Calculated properties

When a (101̄4) slab of pilsenite (Bi₄Te₃) (R3̄m) (top layer Bi, then Bi) is calculated with r2SCAN+rVV10, the E_vac − EF is 4.20 eV.
We ran r2SCAN meta-GGA on the (0 0 1) monoclinic Ca₂Pt₂Ga surface (C2/c) (top layer Ca, then 2 Pt) and found that its E_vac − EF is 2.49 eV.
We ran r2SCAN meta-GGA on the (101) surface of Ti3Mn2Cu (P4/mmm) (ending in TiMn over TiCu) and found that its E_vac − EF is 3.56 eV.
When the (3 0 1̄) monoclinic Hf₂S₃ surface (Cc) (top layer 0.5 S (out of Hf₂S₃), then Hf₂S₃) is calculated with r2SCAN meta-GGA, the E_vac − EF is 4.62 eV.
We ran r2SCAN meta-GGA on the (100) surface of ScTiCu4In2 (P4/mmm) (ending in ScCu2In over TiCu2In) and found that its E_vac − EF is 4.18 eV.
When the (010) surface of η-AuSn4 (Ccce) (ending in 2 Sn over Au) is calculated with r2SCAN meta-GGA, the E_vac − EF is 4.05 eV.
When the (103) surface of EuPd2P2 (I4/mmm) (ending in Pd over P) is calculated with r2SCAN meta-GGA, the E_vac − EF is 3.99 eV.
When the (0 0 1) tetragonal V₆MoMn surface (P4/mmm) (top layer 2 V, then VMn) is calculated with r2SCAN meta-GGA, the E_vac − EF is 3.53 eV.
We ran r2SCAN meta-GGA on the (0001) hcp Ti surface (top layer Ti, then Ti) and found that its E_vac − EF is 4.52 eV. In experiments on it, the work function is 4.45 eV ((0001) face).
We ran r2SCAN meta-GGA on the (0 0 1) orthorhombic CaMg₂Ag surface (Cmcm) (top layer Mg, then CaAg) and found that its E_vac − EF is 3.33 eV.
When the (1 1 0) orthorhombic Hf₂N surface (Pnnm) (top layer Hf, then Hf and 2 N) is calculated with r2SCAN meta-GGA, the E_vac − EF is 3.57 eV.
We ran r2SCAN meta-GGA on the (0 1 1) orthorhombic ErRh₃Si₂ surface (Imma) (top layer a half layer of Rh, then Er) and found that its E_vac − EF is 3.20 eV.
When the (1 0 0) cubic TiAuIn surface (F4̄3m) (top layer TiIn, then Au) is calculated with r2SCAN meta-GGA, the E_vac − EF is 4.18 eV.
When the (2 0 1) tetragonal Tm₂Cu₂In surface (P4/mbm) (top layer Cu, then Tm) is calculated with r2SCAN meta-GGA, the E_vac − EF is 3.58 eV.
We ran r2SCAN meta-GGA on the (111) surface of Co2CrAl (Fm-3m) (ending in Cr over Co) and found that its E_vac − EF is 3.80 eV.
We ran r2SCAN meta-GGA on the (0001) rhombohedral MgCr₃(SO₄)₆ surface (R3) (top layer Cr, then 3 O, 3 O, 3 S, 3 O and 3 O) and found that its E_vac − EF is 7.66 eV.